MnFePtNi [Pmmm], +6.75% shear strain between [100] and [010] by DFT-PBEsol → ⟨d$_{NN}$⟩ 2.498 angstrom, smallest first-neighbour distance of nickel 2.498 angstrom, longest Ni–X distance (X = first-shell neighbor) 2.672 angstrom
FePb2TaO6 [Fm-3m], +2% biaxial strain in the (111) plane by DFT-PBEsol (remark: doubtful) → highest spin moment of any atom 4.005 Bohr magnetons, strain-induced change in total energy -43.91 meV per atom [lab value: unstrained FePb2TaO6 (alloy, R3m): ordered moment = 3.08 μB (for Fe, 10 K, neutron powder diffraction)]
BaY$_2$Zr [P$\bar{6}$m2] by DFT-PBE (remark: doubtful: it includes the strain energy of another functional's geometry) → E$_f$ 0.3 eV/atom
ScPb$_2$TaO$_6$ [Amm2], ε_[001] = +1%, uniaxial by WC → mean atomic volume 14 A^3/atom
iron selenide (FeSe), freestanding sheet, under an in-plane biaxial strain of -1% by DFT-PBEsol (remark: doubtful) → lowest zone-center optical phonon frequency (negative if imaginary) 147.6 cm^-1
lanthanum scandate (LaScO$_3$) [R$\bar{3}$c], in the unit cell of LaLuO$_3$ by PW91 (remark: doubtful) → effective mass of electrons 1.28 m_0
Co$_2$NiSi$_6$ [Cmmm] by GFN1-xTB (tight binding) → mean atomic volume 14 A^3/atom
rutile tungsten dioxide by DFT-PBEsol → N(E) within ~0.2 eV of E$_F$ 0.245 states/eV per atom
ZrTi3TaN5 [I4mm] by RPBE (remark: doubtful: it includes the strain energy of another functional's geometry) → E$_f$ -1.6 eV/atom
wurtzite H$_4$NF, +6.75% [1$\bar{1}$00]/[0001] shear strain by DFT-PBE → lowest zone-center optical phonon frequency (negative if imaginary) 59.86 cm^-1, mean clamped-ion dielectric constant 1.781, directionally averaged long-wavelength refractive index 1.334 [lab value: unstrained H4NF (solid, P63mc): refractive index = 1.312 (extrapolated to infinite wavelength)]
Cs$_2$Ge$_2$Cl$_3$Br$_3$ [Cm], (001)-plane biaxial strain: +1.2% by DFT (LDA) → mean atomic volume 30 A^3/atom
HfVN2 [P-6m2], on the lattice of HfNbN2 by DFT (LDA) → calculated energy band gap 0.0 eV
WC-type niobium nitride, in the unit cell of WN by DFT-PBE → N(E) within ~0.2 eV of E$_F$ 0.097 states/eV per atom, G$_H$ 248.4 GPa, Young's modulus (Voigt–Reuss–Hill average) 616.1 GPa, single-crystal elastic constant C11 704.5 GPa, single-crystal elastic constant C12 277.4 GPa, single-crystal elastic constant C13 189.4 GPa [lab value: unstrained NbN (hexagonal): Young's modulus = 480 GPa; unstrained NbN (phase not stated): shear modulus = 156 GPa (isotropic average)]
ScInTe$_2$Se [P2/m] by DFT-PBEsol → lowest zone-center optical phonon frequency (negative if imaginary) -49.94 cm^-1
manganese (Mn) [Im$\bar{3}$m] by DFT-PBEsol (remark: not the ground state) → incompressibility 264 GPa [lab value: Mn (I-43m): bulk modulus = 118 GPa (293 K)]
delafossite copper indium oxide, (0001)-plane biaxial strain: -2% by PET-OMat-S (machine-learned potential) → strain-induced change in total energy 6.401 meV per atom, average in-plane stress (tensile positive) -3.675 GPa